KAgN2O4 (space group No. 8) by DFT (PBE) (remark: doubtful) -> directional harmonic mean hole mass ⟨1/m_h*⟩⁻¹ 4.932 m₀
FeS (space group P4/nmm), -0.8% biaxial strain in the (001) plane by DFT (LDA) -> D(E) averaged from about 0.2 eV below to about 0.2 eV above E_F 0.555 states/eV per atom, Fermi-surface average of v_F 3.066 10⁵ m/s, energy difference ΔE with respect to the unstrained lattice 1.406 meV per atom, ⟨σ_∥⟩ (tension positive) -1.813 GPa
MgZnSnO4 (space group No. 74) by rigid-ion Morse (force field) (remark: without LO-TO splitting) -> top zone-centre optical mode 837 1/cm
CuZr (space group Pm-3m), +1.6% uniaxial strain along [110] by DFT (PBE) -> D(E) averaged from about 0.2 eV below to about 0.2 eV above E_F 1.272 states/eV per atom, Fermi-surface average of v_F 3.029 10⁵ m/s, spin polarization near the Fermi level -7.89 %, largest local magnetic moment (spin contribution) 0.170 μB, energy difference ΔE with respect to the unstrained lattice 1.129 meV per atom, uniaxial normal stress (compression negative) 1.232 GPa
InB2N2P (space group No. 156) by SCAN -> volume 11.0 A^3/atom
wurtzite SiGe by DFT (PBE) -> D_calc 3.814 g/cc, mean nearest-neighbor separation 2.420 Å, lattice parameter a 3.943 Å, lattice constant c 6.512 Å, shortest distance between silicon and a neighbouring atom 2.420 Å
HfTiGe2 (space group Pmma), +1.5% biaxial strain in the (001) plane by DFT (LDA) -> D(E) averaged from about 0.2 eV below to about 0.2 eV above E_F 0.471 states/eV per atom, energy difference ΔE with respect to the unstrained lattice 6.159 meV per atom, ⟨σ_∥⟩ (tension positive) 3.349 GPa
CsMgCl3 (space group No. 166) by MACE-MPA-0 (machine-learned potential) -> elastic tensor component C44 8.84 GPa, ν_VRH 0.268, polycrystalline longitudinal elastic wave velocity v_l 3.337 km/s, polycrystalline shear wave velocity 1.880 km/s, elastic Debye temperature θ_D 203.0 K
CrFeCo6Si8 (space group No. 146) by DFT (PBE) -> calculated bandgap energy 0.00 eV
InP by DFT (PBE) -> G_VRH 31.29 GPa, E_Hill 79.92 GPa, elastic tensor component C11 87.10 GPa, elastic tensor component C12 46.10 GPa, elastic tensor component C44 41.54 GPa; vs experiment: shear modulus 33 GPa, Young's modulus 86 GPa, C11 102.2 GPa (zinc-blende, single crystal, 298 K, average of three measurements, ultrasound velocity), C12 56.1 GPa, C44 46 GPa
zincblende AlP (space group No. 216) by PBE+D3(BJ) -> volume 20.3 A^3/atom
ZrSnS3Se (space group No. 156) by r2SCAN+D3(BJ) -> D_calc 4.509 g/cc, mean nearest-neighbor separation 2.593 Å, lattice parameter a 3.705 Å, lattice constant c 11.93 Å, mean distance between the zirconium site and the 6 closest atoms 2.571 Å
Pb2GeS2Se (space group P3m1) by revPBE -> E_f -0.38 eV atom⁻¹
rock-salt TiN (space group Fm-3m), +2.25% biaxial strain in the (001) plane, other dimensions held by PET-OMAD-S (machine-learned potential) -> lowest optical-branch frequency at the BZ center (negative for an imaginary mode) 470.3 1/cm
Pb2HgSe3 (space group P-3m1) by DFT (PBE) -> D(E) averaged from about 0.4 eV below to about 0.4 eV above E_F 0.600 states/eV per atom
MgZnO2 (space group P3m1), +2% biaxial strain in the (10-10) plane by PBE+D3 (remark: doubtful) -> directional harmonic mean hole mass ⟨1/m_h*⟩⁻¹ 0.759 m₀
GaAlO3 (space group No. 148), under uniaxial strain of +2.4% in the [0001] direction by GW (G₀W₀@PBE) -> calculated minimum direct band gap 5.817 eV; vs experiment: GaAlO3 (alloy, R-3c): band gap 6.45 eV (film, XPS energy-loss onset)
TaNbO5 (space group No. 11), under uniaxial strain of -1.2% in the [010] direction by HSE06@PBE -> calculated bandgap energy 4.07 eV
CaZnO2 (space group No. 156) by rigid-ion Morse (force field) (remark: without LO-TO splitting) -> top zone-centre optical mode 628 1/cm
chalcopyrite CuGaSe2, under biaxial strain of +0.5% in the (001) plane by PBE+rVV10L -> calculated bandgap energy 0.00 eV; vs experiment: unstrained CuGaSe2 (chalcopyrite, I-42d): band gap 1.68 eV (300 K)
Li2Mg4CoAu (space group No. 166), under uniaxial strain of -2.4% in the [0001] direction by DFT (PBEsol) -> strain averaged over the two transverse directions 0.423 %
Al2InN3 (space group No. 164), under biaxial strain of -1% in the (0001) plane by PBEsol+D3 -> calculated bandgap energy 2.31 eV
Fe4GeSi3 (space group No. 146), under biaxial strain of +1% in the (0001) plane by DFT (PBE) -> energy difference ΔE with respect to the unstrained lattice 2.895 meV per atom, ⟨σ_∥⟩ (tension positive) 4.115 GPa
ZrTaNb4N6 (space group No. 156), +1.5% (0001) biaxial strain, out-of-plane dimension fixed by DFT (PBEsol) -> mean nearest-neighbor separation 2.211 Å, min. Nb–1NN distance 2.186 Å, first-shell Nb bond distance (max.) 2.241 Å